Computed values

At the r²SCAN+rVV10 level, AgBiS2 [P4/mmm, #123] shows a modulus of rigidity of 22 GPa and a Young's modulus of 59 GPa.

According to a hydrogen-like model (on r²SCAN's band mass), Ca on La's site in Li3La4CuO4Te4 [P-42m] (remark: a hydrogen-like estimate) has an acceptor ionisation energy (E_A − E_V) of 0.04 eV and a depth ΔE of the deepest defect level from the closer of E_c and E_v of 0.04 eV.

At the r²SCAN+rVV10 level, BSI [Pca21] shows a ρ of 4.26 g/cm³, an energy relative to the most stable decomposition products of 62 meV/atom and an energy of cohesion of 3.88 eV/atom.

At the an estimate of Ce³⁺'s light (r²SCAN+U ΔSCF and a learned potential's force constants) level, BaSrSiO4 [P212121, #19] shows an estimated Ce³⁺ Stokes shift of 0.49 eV and an estimated spectral width of each of the two luminescence bands of trivalent cerium at 300 K of 274 meV.

At the r2SCAN level, Ni4Al7Se2 [R-3m, #166] shows an average volume per atom of 16.4 Å³/atom.

According to r2SCAN, WNiB [C2/m] has a bulk modulus B of 326 GPa.

At the r²SCAN, for its lowest face level, Cs2Ba2TiNb2O10 [Cmcm, #63] shows a surface energy γ of 0.08 J m⁻² and a surface ionization energy of 3.10 eV.

According to r2SCAN, LaRu2SiC [Cmcm, #63] (face: (0 1 0)) has a surface energy of the most stable (010) termination of 1.50 J m⁻².

At the HSE06 level, Pb15RhS32 [I4, #79] shows a largest local moment of 0.23 μ_B and a saturation magnetization of 0.01 T.

According to HSE06, Zn2Sn2As3N [C2, #5] has a calculated minimum vertical gap between the valence and conduction bands of 0.28 eV, a calculated E_g (with SOC) of 0.25 eV, a ρ of 5.79 g/cm³ and an energy relative to the most stable decomposition products of 109 meV/atom.

At the r2SCAN level, LaNi4Ga [Cmmm, #65] shows a ρ of 8.43 g/cm³, an energy relative to the most stable decomposition products of -30 meV/atom, an energy of cohesion of 4.64 eV/atom and a density of states at the Fermi level of 0.38 per eV per atom.

At the r2SCAN level, the (001) surface of Ni7Pt4Te [P4/mmm] shows a H adsorption energy (r2SCAN) of -0.35 eV, a DFT-r2SCAN CO adsorption energy of -1.53 eV and a r2SCAN adsorption energy of H relative to that of CO of 1.18 eV.